Simulation summary

Pb4Sn2Se3Te3 (space group P1, no. 1); M06-SX; calculated maximum bandgap in the neighbourhood of the Fermi energy: 0.583 eV; calculated E_LUMO − E_HOMO: 0.583 eV
chalcopyrite CuInS2 (space group I-42d); r2SCANh; calculated maximum bandgap in the neighbourhood of the Fermi energy: 1.098 eV; calculated E_LUMO − E_HOMO: 1.098 eV [lab value: band gap = 1.5 eV (chalcopyrite)]
lithium thallium iron fluoride (LiTl2FeF6) (space group Fm-3m, no. 225), neutral Fe monovacancy (V_Fe), 40-atom supercell; evGW0@r2SCAN; calculated maximum bandgap in the neighbourhood of the Fermi energy: 2.582 eV; calculated E_LUMO − E_HOMO: 2.582 eV
Cd6S2SeTe3 (space group P3m1, no. 156), neutral Te-on-Cd antisite defect (Te_Cd) (site 2 of 6), 36-atom supercell; B3LYP; calculated maximum bandgap in the neighbourhood of the Fermi energy: 1.321 eV; calculated E_LUMO − E_HOMO: 1.321 eV
Na2Li2CaBi2 (space group R-3m); DSH; calculated maximum bandgap in the neighbourhood of the Fermi energy: 1.104 eV; calculated E_LUMO − E_HOMO: 1.104 eV
HP-Bi2O3, Sb dopant on a Bi site (Sb_Bi) (3-fold site), sublattice concentration 1/16; HSE06 (remark: doubtful: the cells may differ in a second way, such as a distortion that only some of them made, so their differences needn't come from the stated change); calculated maximum bandgap in the neighbourhood of the Fermi energy: 3.104 eV; calculated E_LUMO − E_HOMO: 3.104 eV [lab value: undoped Bi2O3 (cubic): band gap = 2.9 eV (300 K, approximate)]
manganese palladium oxide (MnPd2O6) (space group P-31m, no. 162), neutral Pd monovacancy (V_Pd), 27-atom supercell; optB86b-vdW+U; calculated maximum bandgap in the neighbourhood of the Fermi energy: 0.456 eV; calculated E_LUMO − E_HOMO: 0.000 eV
zero-dimensional perovskite Cs4PbBr6 (space group R-3c, no. 167), Ga dopant on a Pb site (Ga_Pb), sublattice concentration 1/4; HSE06; calculated maximum bandgap in the neighbourhood of the Fermi energy: 2.151 eV; calculated E_LUMO − E_HOMO: 1.048 eV; total spin moment per cell: 1 μ_B; maximum local spin moment: 0.394 μ_B [lab value: undoped Cs4PbBr6 (R-3c): optical gap = 3.6 eV (powder, 295 K, diffuse reflectance)]
thallium iron chloride (Tl3FeCl5) (space group Fmmm, no. 69); HSE06 (remark: doubtful); calculated maximum bandgap in the neighbourhood of the Fermi energy: 3.160 eV
Cu2Al2STe3 (space group C2); PBEsol+U; calculated maximum bandgap in the neighbourhood of the Fermi energy: 1.251 eV; calculated E_LUMO − E_HOMO: 1.251 eV
francium lithium tungsten oxide (FrLiWO4) (space group I-4, no. 82); HSE06; calculated maximum bandgap in the neighbourhood of the Fermi energy: 5.936 eV; calculated E_LUMO − E_HOMO: 5.936 eV
zircon-type ScVO4 (space group I41/amd), Li substituting for V, 1 in 8; HSE06; calculated maximum bandgap in the neighbourhood of the Fermi energy: 3.009 eV; calculated E_LUMO − E_HOMO: 3.009 eV; total spin moment per cell: 4 μ_B; maximum local spin moment: 0.817 μ_B [lab value: undoped ScVO4 (I41/amd): optical gap = 3.49 eV (77 K, lowest band of the luminescence excitation spectrum)]
CaAu2GeS2Se2 (space group C2, no. 5), Si dopant on a Ge site (Si_Ge), sublattice concentration 1/4; HSE06+D3(BJ); calculated maximum bandgap in the neighbourhood of the Fermi energy: 1.430 eV; calculated E_LUMO − E_HOMO: 1.430 eV
InGaO3 II; vdW-DF-cx; calculated maximum bandgap in the neighbourhood of the Fermi energy: 1.455 eV; calculated E_LUMO − E_HOMO: 1.455 eV [lab value: InGaO3 (β-Ga2O3 type, C2/m): band gap = 3.3 eV (approximate)]
scandium indium nitride (Sc2InN3) (space group Pmmm, no. 47); r2SCAN; calculated maximum bandgap in the neighbourhood of the Fermi energy: 1.102 eV; calculated E_LUMO − E_HOMO: 1.102 eV
cadmium mercury sulfide (Cd2HgS3) (space group Cm, no. 8), Zn dopant on a Cd site (Zn_Cd) (site 4 of 4), sublattice concentration 1/12; PBEsol; calculated maximum bandgap in the neighbourhood of the Fermi energy: 0.541 eV; calculated E_LUMO − E_HOMO: 0.541 eV